Computed values

Compound & Symmetry & System & Method & Remark & Result & measured \\
\hline
VAlN & P4/nmm & - & r²SCAN & - & density of states within about 0.2 eV of the Fermi level 0.559 states/eV per atom & - \\
Y2GaAlN4 & P2/m, monoclinic & - & PET-OMAD-S (machine-learned potential) & - & formation energy -1.18 eV/atom & - \\
Fe2VO5 & Cmcm, orthorhombic & - & PBE+U & - & volume 11.7 Å³/atom & - \\
AlAg3 & Pm-3m, cubic & - & GGA-PBEsol & - & volume 16.2 Å³/atom & - \\
Rb6TlAlO6 & Cm, monoclinic & - & GGA-PBE & - & formation energy -1.49 eV/atom & - \\
TaWMo & Fmm2, orthorhombic & -1.5% uniaxial strain parallel to [100] & GGA-PBE & - & density of states within about 0.2 eV of the Fermi level 0.488 states/eV per atom; mean Fermi velocity 7.576 10⁵ m/s; energy relative to the unstrained cell 4.292 meV/atom; uniaxial stress, positive in tension -5.226 GPa & - \\
Mg2SiO4 & Fd-3m & - & GGA-PBE & - & density 3.450 g/cm³; mean distance to the nearest neighbour 1.797 Å; lattice constant a 8.152 Å; mean distance from the Mg site to its 6 nearest neighbours 2.088 Å & density 3.56 g/cm³ (ringwoodite, calculated (X-ray) density, Mg end-member), a = 8.065 Å (powder X-ray diffraction) \\
2H-CuAlO2 & P63/mmc & - & CHGNet 0.3.0 (machine-learned potential) & - & lowest optical phonon at the zone centre (negative if imaginary) 59.08 cm⁻¹ & - \\
Bi2Te3 & R-3m, rhombohedral & biaxially strained by +0.8% in the (0001) plane & PET-OMAD-S+D3(BJ) (machine-learned potential) & - & lowest optical phonon at the zone centre (negative if imaginary) 46.49 cm⁻¹ & - \\
Al4PAs3 & P3m1, trigonal & - & DFT-LDA & - & hole mass (harmonic mean over directions) 0.313 m_e & - \\
β-Ag2HgI4 & - & biaxially strained by +1.2% in the (001) plane & GGA-PBE & - & calculated smallest direct gap 1.195 eV & Ag2HgI4 (I-4): band gap 2.45 eV (nanostructure, diffuse reflectance) \\
BaNiWSnO6 & F-43m, cubic & - & PBE+U & - & magnetic moment 0.20 μB/atom & - \\
EuGeN2 & P3m1, trigonal & with the lattice vectors of EuSnN2 & GGA-PBE & - & magnetic moment 1.67 μB/atom & - \\
HfTiTa2Si8 & Pm, monoclinic & - & PET-OMAD-S (machine-learned potential) & - & volume 14.7 Å³/atom & - \\
Mn3Co3Sn2 & P4mm & +1.5% uniaxial strain along [100] & GGA-PBEsol & not the ground state & density of states within about 0.2 eV of the Fermi level 1.132 states/eV per atom; spin polarisation near the Fermi level -28.08 %; largest spin moment on one atom 2.669 μB; energy relative to the unstrained cell 1.085 meV/atom; uniaxial stress, positive in tension 1.706 GPa & - \\
TaMo2Cu2Al6 & Cm, monoclinic & - & revTPSS & - & density of states within about 0.4 eV of the Fermi level 0.461 states/eV per atom & - \\